DFT results

Within PET-OMat-S (machine-learned potential), monoclinic GeTa2Se4 (space group C2/m) is found to have a volume of 21.8 Å³/atom.
Measurements on K2SrTa2O7 (I4/mmm) find a volume of 14.42 Å³/atom (diffraction). Within MS2, tetragonal K2SrTa2O7 (space group I4/mmm) is found to have a volume of 14.4 Å³/atom.
Within PET-OMat-S+D3(BJ) (machine-learned potential), Cd2Zn3S2Te3 (space group R3m) is found to have a volume of 26.9 Å³/atom.
Within PBEsol, orthorhombic BeAg2PbTe4 (space group Ama2) is found to have a volume of 30.3 Å³/atom.
monoclinic GaB5N3As3 (space group Cm) was studied in r²SCAN, where its volume equals 12.3 Å³/atom.
triclinic NiMn2NbO6 (space group P1) was studied in CHGNet 0.3.0 (machine-learned potential), where its volume equals 11.4 Å³/atom.
monoclinic Ti4Ru6Bi2SbAs (space group Cm) was studied in PET-MAD-S 1.6 (machine-learned potential), where its volume equals 16.9 Å³/atom.
hcp Ar was studied in PBEsol+D3(BJ), where its volume equals 38.9 Å³/atom.
hexagonal V3GaC2 (space group P63/mmc) was studied in r²SCAN, where its volume equals 10.8 Å³/atom.
As measured, unstrained CoIn2 (Fddd) has a volume of 18.46 Å³/atom (diffraction). CoIn2 (space group Fddd) (-1.5% uniaxial strain along [001]) was studied in HISS, where its volume equals 17.4 Å³/atom.
Within PBEsol, hexagonal NbMnC (space group P-62m) is found to have a volume of 10.2 Å³/atom.
trigonal MgHg3Se3Te (space group P3m1) was studied in PET-MAD-S 1.6+D3(BJ) (machine-learned potential), where its volume equals 29.8 Å³/atom.
tetragonal TiAgCo2 (space group P4/mmm) was studied in mBEEF (remark: doubtful: it relaxed to a cell whose proportions differ from the given one's by over 8%), where its volume equals 13.8 Å³/atom.
Within r²SCAN+SOC, rhombohedral Hf3Mo2C2N3 (space group R3m) (under 5 GPa pressure) is found to have a volume of 11.2 Å³/atom.
When ZnSe (F-43m) is measured, the volume is 22.76 Å³/atom (diffraction). ZnSe was studied in Stillinger-Weber (force field), where its volume equals 22.8 Å³/atom.
tetragonal La4PSe3 (space group I4/mmm) (+0.75% equibiaxial strain in (001)) was studied in r²SCAN, where its volume equals 28.7 Å³/atom.
Within r²SCAN, tetragonal Hf6Ga2C (space group P4/mmm) is found to have a volume of 18.5 Å³/atom.
tetragonal Al2Te3 (space group I41md) was studied in HSE06, where its volume equals 35.9 Å³/atom.
Sr3Pb5O8 (space group I4mm) was studied in r²SCAN, where its volume equals 18.9 Å³/atom.
Pb2FeBiO6 (space group Fm-3m) was studied in MS1 (remark: doubtful), where its volume equals 13.8 Å³/atom.
Within PET-OMAD-S (machine-learned potential), orthorhombic ZrNiGe (space group Pnma) (uniaxial strain ε = +2% along [100]) is found to have a volume of 15.3 Å³/atom.
Within HSE06, Cs2ScAgBr6 (space group Fm-3m) is found to have a volume of 34.1 Å³/atom.
Within r²SCAN+rVV10, trigonal TaTi2SiC4 (space group P3m1) (-3% equibiaxial strain in (10-10)) is found to have a volume of 12.2 Å³/atom.
tetragonal CaCuAsF (space group P4/nmm) was studied in PET-OMat-S (machine-learned potential), where its volume equals 16.7 Å³/atom.